GeSi2N4 (space group Pm, monoclinic), [100] axis strained uniaxially by +1.6% | GFN1-xTB (tight binding) | average volume per atom: 12 Å³ per atom
Ca2In2O5 (space group Ima2) | PBEsol | formation energy: -2.2 eV/atom
Cr2BaSb2S (space group P4/mmm, tetragonal), lattice parameters set to BaTi2Sb2S values | PBEsol | magnetic moment: 1.2 μ_B/atom
ZrTiO4 (space group P2/c), +2% biaxial strain in the (010) plane | r2SCAN | average volume per atom: 13 Å³ per atom
Pt3PdGeSi3 (space group Pm), at 16 GPa | PBEsol | a-axis length: 5.471 Å | b lattice parameter: 3.509 Å | cell length c: 5.867 Å | density: 12.51 g/cc | mean nearest-neighbour (NN) spacing: 2.402 Å | mean distance d_avg of the 10 nearest atoms from the Pd site: 2.616 Å
Li2RhScO4 (space group P-3m1), on the lattice of Li2RhAlO4 | HSE06 | theoretical E_gap: 3.3 eV
Sc2ZnSiO6 (space group I4/m, tetragonal), at a pressure of 4 GPa | HSE06+D3(BJ) | theoretical direct band gap: 4.098 eV
hcp Ru (space group P63/mmc), -1% biaxial strain in the (0001) plane | GFN1-xTB (tight binding) | average volume per atom: 14 Å³ per atom [experiment: unstrained Ru (P63/mmc): volume = 13.57 Å³/atom (diffraction)]
ZnMg3O4 (space group P4/mmm, tetragonal) | PBE (remark: doubtful: it includes the strain energy of another functional's geometry) | energy difference ΔE with respect to the R-3m phase: -3.08 meV per atom
CsCl-type CoSi (space group Pm-3m) | PBE | DOS within ~0.2 eV of E_F: 0.835 states/eV per atom | average Fermi velocity: 2.540 10⁵ m/s | spin polarization P close to the Fermi level: -57.73 % | maximum local spin moment: 0.579 Bohr magnetons
ZrAl (space group P4/mmm), +1.6% uniaxial strain along [001] | LDA | DOS within ~0.2 eV of E_F: 0.755 states/eV per atom | average Fermi velocity: 4.950 10⁵ m/s | E_strained − E_unstrained: 1.602 meV per atom | uniaxial stress (tension positive): 1.653 GPa
HgCd4S5 (space group Cm, monoclinic) | PBEsol | average volume per atom: 25 Å³ per atom
GeSi7 (space group P-4m2, tetragonal) | LDA | direction-averaged hole mass m_h (harmonic mean): 0.197 m0
CoNi3SiPb3 (space group Pm, monoclinic) | r2SCAN | DOS within ~0.2 eV of E_F: 0.465 states/eV per atom
LuSe (space group F-43m, cubic) | PBE | N(E_F): 0.514 states/eV per atom | average Fermi velocity: 6.012 10⁵ m/s
Co4NbTi (space group F-43m, cubic), ε_biax = +3.6% in the (111) plane | LDA | theoretical E_gap: 0.0 eV
Al2TiAg (space group P-6m2, hexagonal) | PET-OMat-S (machine-learned potential) (remark: without LO-TO splitting) | maximum zone-center phonon frequency (no LO-TO splitting): 318 cm^-1
WTeMo2O12 (space group Cm, monoclinic), ε_biax = -0.5% in the (001) plane | PET-MAD-S 1.6 (machine-learned potential) | average volume per atom: 14 Å³ per atom
MnPdAs2O7 (space group C2/c) | r2SCAN | maximum local spin moment: 4.550 Bohr magnetons
RuO4 (space group C2/c, monoclinic), ε_biax = -1.5% in the (100) plane | r2SCAN+D3(BJ) | average volume per atom: 14 Å³ per atom
MgSnSSe (space group Pmm2, orthorhombic), lattice parameters set to PbMgSSe values | r2SCAN | m_e*: 0.46 m0
FeCoLi2F7 (space group Imma, orthorhombic) | PBE+U | maximum local spin moment: 4.420 Bohr magnetons
CuPt-ordered Ga2PAs (space group R3m, rhombohedral), ε_biax = +1.5% in the (0001) plane | GLLB-SC | m_e*: 0.07 m0
Mn2Cd2N (space group Cmmm) | PET-OMat-S (machine-learned potential) (remark: doubtful) | compression modulus: 62 GPa